Calculated properties

[DFT-r2SCAN] tetragonal MgTaRu2 (P4/mmm, #123): average volume per atom = 15 Å^3/atom
[DFT-HSE06] tetragonal Be2SnPbAs4 (I-4, #82): average volume per atom = 23 Å^3/atom
[PET-OMat-S (machine-learned potential)] tetragonal MgCoNi2B (P4/mmm, #123): average volume per atom = 11 Å^3/atom
[DFT-PBEsol] trigonal CsTlTaCl6 (P3m1, #156), biaxially strained by +3% in the (0001) plane: average volume per atom = 29 Å^3/atom
[MACE-MPA-0 (machine-learned potential)] Ru2Co3Rh (Pmm2): average volume per atom = 13 Å^3/atom
[EAM (force field)] tetragonal Ta3Ni4 (I4/mmm, #139), under uniaxial strain of -2% in the [100] direction: average volume per atom = 14 Å^3/atom
[DFT-r2SCAN] tetragonal CaAg6Ga2 (P4/mmm, #123): average volume per atom = 19 Å^3/atom
[DFT-r2SCAN] CuAg3Zn2Si2S8 (P1): average volume per atom = 20 Å^3/atom
[DFT-PBEsol] NaLi3Au4Br8 (R-3m), -1.2% biaxial strain in the (0001) plane: average volume per atom = 27 Å^3/atom
[DFT-r2SCAN] tetragonal TaCoGe (P4222, #93): average volume per atom = 16 Å^3/atom
[DFT-r2SCAN] rhombohedral Y3TiCo8 (R3m, #160), at a pressure of 2.5 GPa (remark: doubtful): average volume per atom = 14 Å^3/atom
[rVV10] TiVPt2Se8 (P2/m): average volume per atom = 22 Å^3/atom
[rVV10] rhombohedral CBrAs (R3m, #160), biaxially strained by -1% in the (0001) plane: average volume per atom = 28 Å^3/atom
[DFT-r2SCAN] triclinic GaVSe4 (P-1, #2) (remark: doubtful: this method may have relaxed the cell to another structure than the given one): average volume per atom = 21 Å^3/atom
[DFT-PBEsol] tetragonal K2CN2 (potassium carbodiimide) (I4/mmm, #139): average volume per atom = 24 Å^3/atom
[DFT-r2SCAN] monoclinic Pd4In3Sn3 (Pm, #6): average volume per atom = 21 Å^3/atom
[DFT-r2SCAN] Pb4Se5S (C2/m) (remark: doubtful: it relaxed to a cell whose proportions differ from the given one's by over 8%): average volume per atom = 31 Å^3/atom
[r²SCAN+D3(BJ)] monoclinic HfSnS2Se2 (P2/m, #10): average volume per atom = 25 Å^3/atom
[optB86b-vdW] tetragonal CrTe (chromium monotelluride) (I-4m2, #119) (remark: not the ground state): average volume per atom = 26 Å^3/atom; vs measured: CrTe (P63/mmc): volume 21.31 Å³/atom (diffraction)
[DFT-PBEsol] K2TaBr6 (Fm-3m): average volume per atom = 31 Å^3/atom
[DFT-PBEsol] tetragonal Nb4CrFeB4 (P4/m, #83): average volume per atom = 11 Å^3/atom
[vdW-DF-C09] rhombohedral ordered Hg0.8Zn0.2Te (R-3m, #166): average volume per atom = 27 Å^3/atom
[DFT-PBEsol] orthorhombic Ba6MgZn2In3 (Immm, #71): average volume per atom = 35 Å^3/atom
[DFT-HSE06] rhombohedral Hf3Mo2C2N3 (R3m, #160), at a pressure of 2.5 GPa: average volume per atom = 11 Å^3/atom